Simulation summary

GGA-PBEsol gives GeSb2Te4 (I-4m2) a ρ of 6.423 g cm⁻³, an average nearest-neighbour interatomic distance of 2.962 Å, an a-axis length of 6.002 Å, a cell length c of 11.86 Å and a Sb-site bond length averaged over the 6 nearest neighbours of 3.012 Å. Experimentally, GeSb2Te4 (stable, layered, R-3m) has a density of 6.467 g/cm³ (calculated from lattice parameters). GGA-PBEsol gives Pb2GaSbO6 (P4/mmm) a ρ of 9.301 g cm⁻³, an average nearest-neighbour interatomic distance of 2.109 Å, an a-axis length of 3.955 Å, a cell length c of 8.009 Å and a Sb-site bond length averaged over the 6 nearest neighbours of 1.975 Å. GGA-PBEsol predicts that ZrW2N3 (P-3m1) has a ρ of 13.18 g cm⁻³, an average nearest-neighbour interatomic distance of 2.157 Å, an a-axis length of 3.092 Å, a cell length c of 7.624 Å and a W-site bond length averaged over the 6 nearest neighbours of 2.171 Å. r2SCAN meta-GGA gives Zr3GeO8 (Pmmm) a ρ of 5.429 g cm⁻³, an average nearest-neighbour interatomic distance of 2.023 Å, an a-axis length of 3.174 Å, a b lattice parameter of 6.715 Å, a cell length c of 6.807 Å and a Zr-site bond length averaged over the 6 nearest neighbours of 2.088 Å. GGA-PBE gives NbSnSi4Ge6 (C222) a ρ of 4.412 g cm⁻³, an average nearest-neighbour interatomic distance of 2.463 Å, an a-axis length of 5.574 Å, a b lattice parameter of 18.39 Å, a cell length c of 5.578 Å and a Nb-site bond length averaged over the 4 nearest neighbours of 2.554 Å. r2SCAN meta-GGA predicts that ZrSi2C3 (P3m1) has a ρ of 4.129 g cm⁻³, an average nearest-neighbour interatomic distance of 1.934 Å, an a-axis length of 3.233 Å, a cell length c of 16.29 Å and a Zr-site bond length averaged over the 4 nearest neighbours of 2.135 Å. GGA-PBEsol gives Fe5CoPtMn (P4/mmm) (remark: doubtful) a ρ of 10.68 g cm⁻³, an average nearest-neighbour interatomic distance of 2.474 Å, an a-axis length of 3.557 Å, a cell length c of 7.232 Å and a Mn-site bond length averaged over the 12 nearest neighbours of 2.479 Å. r2SCAN meta-GGA gives ZnReN2 (P6_3/mmc) (remark: doubtful) a ρ of 11.00 g cm⁻³, a cell length c of 12.30 Å and a Zn-site bond length averaged over the 6 nearest neighbours of 2.409 Å. GGA-PBEsol predicts that ordered MgSe0.5S0.5 (P-4m2) has a ρ of 2.731 g cm⁻³, an average nearest-neighbour interatomic distance of 2.486 Å, an a-axis length of 4.098 Å, a cell length c of 5.782 Å and a Mg-site bond length averaged over the 4 nearest neighbours of 2.508 Å. GGA-PBEsol gives Cs2S3 (Cmc2_1) a ρ of 3.630 g cm⁻³, an average nearest-neighbour interatomic distance of 2.603 Å, an a-axis length of 7.570 Å, a b lattice parameter of 10.99 Å, a cell length c of 7.961 Å and a mean first-shell distance ⟨R⟩ for the S site of 2.083 Å. Measurements on Cs2S3 (Cmc21) find a density of 3.47 g/cm³ and a = 7.712, b = 10.939, c = 8.111 Å (diffraction, on the paper's own axes). GGA-PBEsol gives PbCl2 (Fm-3m) (+1.5% uniaxial strain along [110]) a ρ of 5.543 g cm⁻³, an average nearest-neighbour interatomic distance of 2.987 Å, a minimum distance from Pb to its nearest neighbors of 2.987 Å, a longest center-to-vertex distance in the Pb coordination polyhedron of 3.017 Å and an average transverse strain of -0.575 %. In experiments on unstrained PbCl2 (Pnma), the density is 5.85 g/cm³ (293 K). GGA-PBE predicts that In5ScN6 (Cm) has a ρ of 6.145 g cm⁻³, an average nearest-neighbour interatomic distance of 2.160 Å, an a-axis length of 13.03 Å, a b lattice parameter of 3.575 Å, a cell length c of 8.424 Å and a β (conventional cell) of 104.5 degrees. GGA-PBEsol gives CaCuSe2 (P4/mmm) a ρ of 4.903 g cm⁻³, an average nearest-neighbour interatomic distance of 2.567 Å, an a-axis length of 4.794 Å, a cell length c of 3.855 Å and a Se-site bond length averaged over the 2 nearest neighbours of 2.397 Å. GGA-PBEsol predicts that eta-AuSn4 (Ccce) has a ρ of 8.954 g cm⁻³, an average nearest-neighbour interatomic distance of 2.861 Å, an a-axis length of 6.516 Å, a b lattice parameter of 11.81 Å, a cell length c of 6.475 Å and an Au-site bond length averaged over the 8 nearest neighbours of 2.874 Å. Experiment gives it a = 6.547, b = 11.757, c = 6.496 Å (X-ray diffraction, on the paper's own axes). Experiment gives AuSn4 (η, PtSn4 type, Aea2) a density of 9.2 g/cm³. GGA-PBE predicts that KMoIn2F6 (Fm-3m) has a ρ of 4.101 g cm⁻³, an average nearest-neighbour interatomic distance of 2.349 Å, an a-axis length of 9.186 Å and an In-site bond length averaged over the 12 nearest neighbours of 3.256 Å. GGA-PBE predicts that ordered TlCl0.5Br0.5 (P4mm) has a ρ of 6.960 g cm⁻³, an average nearest-neighbour interatomic distance of 3.423 Å, an a-axis length of 3.969 Å, a cell length c of 23.81 Å and a mean first-shell distance ⟨R⟩ for the Tl site of 3.615 Å.